First-principles data

Crystal	Space group	System	Method	Remark	Result	experiment
rock-salt magnesium selenide	-	-	r2SCAN	-	length of lattice vector a 5.464 Å; theoretical density 4.205 g/cm^3; mean distance to the closest neighbouring atom 2.732 Å; mean Se–neighbor distance (6 nearest neighbors) 2.732 Å	a = 5.462 Å (rock salt), density = 4.21 g/cm³ (rock salt)
Ba2CaO6Se	No. 225	-	r2SCAN	-	length of lattice vector a 8.213 Å; theoretical density 5.872 g/cm^3; mean distance to the closest neighbouring atom 2.084 Å	-
ScPt2Zn3	P6/mmm	-	r2SCAN	-	length of lattice vector a 5.103 Å; c 4.287 Å; theoretical density 10.84 g/cm^3; mean distance to the closest neighbouring atom 2.634 Å; shortest Sc–neighbor distance in the first coordination shell 2.946 Å; first-shell Sc bond distance (max.) 2.946 Å	-
InPtRhSc	No. 119	-	r2SCAN	-	length of lattice vector a 4.308 Å; c 7.249 Å; theoretical density 11.30 g/cm^3; mean distance to the closest neighbouring atom 2.815 Å	-
brownmillerite In2O5Sr2	No. 46	uniaxial strain ∥ [100]: +0.8%	r2SCAN	-	length of lattice vector a 15.99 Å; length of lattice vector b 6.048 Å; c 5.824 Å; theoretical density 5.719 g/cm^3; mean distance to the closest neighbouring atom 2.165 Å; shortest O–neighbor distance in the first coordination shell 2.030 Å	In2O5Sr2 (Ima2): a = 15.84, b = 6.049, c = 5.81 Å (diffraction, on the paper's own axes)
BiLi2Rb4Sb	No. 38	uniaxial strain ∥ [001]: -3%	HSE06	-	length of lattice vector a 6.681 Å; length of lattice vector b 11.20 Å; c 8.588 Å; theoretical density 3.548 g/cm^3; mean distance to the closest neighbouring atom 3.217 Å; shortest Sb–neighbor distance in the first coordination shell 2.662 Å	-
SSnTe7Zr3	No. 156	(0001) in-plane biaxial strain of -2.4%	r2SCAN+rVV10	-	length of lattice vector a 3.881 Å; c 27.11 Å; theoretical density 6.186 g/cm^3; mean distance to the closest neighbouring atom 2.839 Å; shortest Sn–neighbor distance in the first coordination shell 2.896 Å; first-shell Sn bond distance (max.) 2.896 Å	-
ordered AlP0.75As0.25	No. 38	(010) in-plane biaxial strain of -1.5%	r2SCAN	-	length of lattice vector a 3.848 Å; length of lattice vector b 7.885 Å; c 10.87 Å; theoretical density 2.776 g/cm^3; mean distance to the closest neighbouring atom 2.363 Å; shortest Al–neighbor distance in the first coordination shell 2.354 Å	-
CuPtW	No. 129	-	r2SCAN	-	length of lattice vector a 2.757 Å; c 11.19 Å; theoretical density 17.27 g/cm^3; mean distance to the closest neighbouring atom 2.627 Å	-
Hg3S2Te2Zn	No. 25	-	r2SCAN	-	length of lattice vector a 4.307 Å; length of lattice vector b 4.368 Å; c 12.22 Å; theoretical density 7.127 g/cm^3; mean distance to the closest neighbouring atom 2.610 Å; shortest S–neighbor distance in the first coordination shell 2.432 Å	-
VMo2CrO6	R3	at 2 GPa	r2SCAN	-	length of lattice vector a 4.629 Å; c 15.69 Å; theoretical density 6.686 g/cm^3; mean distance to the closest neighbouring atom 1.976 Å; shortest Cr–neighbor distance in the first coordination shell 1.964 Å; first-shell Cr bond distance (max.) 2.040 Å	-
CaCuFTe	No. 129	(001) in-plane biaxial strain of +0.75%	HSE06	-	length of lattice vector a 4.115 Å; c 9.100 Å; theoretical density 5.392 g/cm^3; mean distance to the closest neighbouring atom 2.531 Å; shortest Te–neighbor distance in the first coordination shell 2.666 Å; first-shell Te bond distance (max.) 2.666 Å	-
wurtzite beryllium sulphide	No. 186	under 3 GPa pressure	r2SCAN	-	length of lattice vector a 3.403 Å; c 5.613 Å; theoretical density 2.423 g/cm^3; mean distance to the closest neighbouring atom 2.089 Å; shortest S–neighbor distance in the first coordination shell 2.089 Å; first-shell S bond distance (max.) 2.098 Å	BeS (ZnS type, F-43m) at ambient pressure: density = 2.36 g/cm³
AsLiMg	No. 216	-	r2SCAN	-	length of lattice vector a 6.157 Å; theoretical density 3.021 g/cm^3; mean distance to the closest neighbouring atom 2.666 Å	a = 6.22 Å (MgAgAs type)
C54 Al2Ru	-	(001) in-plane biaxial strain of -1%	r2SCAN	-	length of lattice vector a 4.659 Å; length of lattice vector b 7.900 Å; c 8.826 Å; theoretical density 6.340 g/cm^3; mean distance to the closest neighbouring atom 2.573 Å; shortest Ru–neighbor distance in the first coordination shell 2.573 Å	Al2Ru (Fddd): a = 4.715 Å (on the paper's own axes); unstrained Al2Ru (Fddd): density = 6.206 g/cm³ (X-ray)
BiK2Na	No. 194	(0001) in-plane biaxial strain of -1%	HSE06	-	length of lattice vector a 5.669 Å; c 11.28 Å; theoretical density 3.281 g/cm^3; mean distance to the closest neighbouring atom 3.485 Å; shortest K–neighbor distance in the first coordination shell 3.697 Å; first-shell K bond distance (max.) 3.806 Å	-
V2MoO8	Cm	-	r2SCAN	-	length of lattice vector a 18.86 Å; length of lattice vector b 3.633 Å; theoretical density 3.708 g/cm^3; mean distance to the closest neighbouring atom 1.717 Å; conventional-cell β 90.01 degrees; mean V–neighbor distance (5 nearest neighbors) 1.826 Å	-
VH4O2Cl2	C2/m	-	PBEsol	not the ground state	length of lattice vector a 7.313 Å; length of lattice vector b 8.610 Å; c 3.600 Å; theoretical density 2.361 g/cm^3; mean distance to the closest neighbouring atom 1.369 Å; conventional-cell β 101.6 degrees	-
In2Al3P4As	R3m	-	r2SCAN	-	length of lattice vector a 4.014 Å; c 49.47 Å; theoretical density 3.675 g/cm^3; mean distance to the closest neighbouring atom 2.434 Å	-
Mg2STe4Zn3	No. 160	-	r2SCAN	-	length of lattice vector a 4.311 Å; c 53.43 Å; theoretical density 4.561 g/cm^3; mean distance to the closest neighbouring atom 2.587 Å	-
AlInSTe	No. 6	(001) in-plane biaxial strain of -0.5%	PBEsol	-	length of lattice vector a 4.665 Å; length of lattice vector b 4.019 Å; c 10.80 Å; theoretical density 4.943 g/cm^3; mean distance to the closest neighbouring atom 2.546 Å; shortest Al–neighbor distance in the first coordination shell 2.305 Å	-
CuAl2-type Ta2Ni	I4/mcm	-	r2SCAN	-	length of lattice vector a 6.189 Å; c 4.842 Å; theoretical density 15.06 g/cm^3; mean distance to the closest neighbouring atom 2.556 Å; shortest Ni–neighbor distance in the first coordination shell 2.421 Å; first-shell Ni bond distance (max.) 2.624 Å	a = 6.197, c = 4.86 Å (diffraction)
Hf2TiTe3H6	Cm	-	PBEsol	-	length of lattice vector a 6.027 Å; length of lattice vector b 10.45 Å; c 5.279 Å; theoretical density 8.575 g/cm^3; mean distance to the closest neighbouring atom 2.175 Å; conventional-cell β 112.4 degrees	-
AgGaTe2	I-42d	+1.5% biaxial strain in the (110) plane	HSE06	-	length of lattice vector a 6.391 Å; c 12.33 Å; theoretical density 5.712 g/cm^3; mean distance to the closest neighbouring atom 2.690 Å; shortest Te–neighbor distance in the first coordination shell 2.651 Å; first-shell Te bond distance (max.) 2.827 Å	unstrained AgGaTe2 (chalcopyrite, I-42d): a = 6.301, c = 11.96 Å (298 K), density = 6.08 g/cm³ (298 K)
Nb3Rh	Pm-3n	+1% biaxial strain in the (111) plane	r2SCAN	-	length of lattice vector a 5.164 Å; theoretical density 9.206 g/cm^3; mean distance to the closest neighbouring atom 2.654 Å; shortest Rh–neighbor distance in the first coordination shell 2.869 Å; first-shell Rh bond distance (max.) 2.905 Å; strain along the (111) plane normal -1.062 %	unstrained Nb3Rh (A15, Pm-3n): a = 5.115 Å (quenched from 1000 C, X-ray diffraction)
CrFeV4	No. 123	(001) in-plane biaxial strain of +2%	r2SCAN	-	length of lattice vector a 2.946 Å; c 8.681 Å; theoretical density 6.870 g/cm^3; mean distance to the closest neighbouring atom 2.516 Å; shortest Fe–neighbor distance in the first coordination shell 2.513 Å; first-shell Fe bond distance (max.) 2.513 Å	-
ordered Ga0.4Al0.6Sb	No. 119	-	r2SCAN	-	length of lattice vector a 4.360 Å; c 30.74 Å; theoretical density 4.712 g/cm^3; mean distance to the closest neighbouring atom 2.666 Å	-
C14 Be2Mo	-	-	r2SCAN	-	length of lattice vector a 4.439 Å; c 7.285 Å; theoretical density 6.088 g/cm^3; mean distance to the closest neighbouring atom 2.331 Å	a = 4.433, c = 7.341 Å (MgZn2 type), density = 6.058 g/cm³ (X-ray density)
AsMgPSn	No. 24	-	r2SCAN	-	length of lattice vector a 5.949 Å; length of lattice vector b 6.022 Å; c 11.71 Å; theoretical density 3.939 g/cm^3; mean distance to the closest neighbouring atom 2.556 Å	-
MoTe6V2	No. 12	uniaxial strain ∥ [010]: -1.5%	r2SCAN+D3(BJ)	-	length of lattice vector a 17.22 Å; length of lattice vector b 3.497 Å; c 8.022 Å; theoretical density 7.159 g/cm^3; mean distance to the closest neighbouring atom 2.619 Å; shortest Te–neighbor distance in the first coordination shell 2.543 Å	-
CGeSn6	No. 156	(0001) in-plane biaxial strain of -1.2%	r2SCAN	-	length of lattice vector a 4.228 Å; c 14.53 Å; theoretical density 5.882 g/cm^3; mean distance to the closest neighbouring atom 2.533 Å; shortest C–neighbor distance in the first coordination shell 2.207 Å; first-shell C bond distance (max.) 2.207 Å	-
Sc2Te	I4/mmm	+1.5% biaxial strain in the (001) plane	r2SCAN	-	length of lattice vector a 4.172 Å; c 15.90 Å; theoretical density 5.221 g/cm^3; mean distance to the closest neighbouring atom 2.936 Å; shortest Sc–neighbor distance in the first coordination shell 2.928 Å; first-shell Sc bond distance (max.) 3.030 Å	-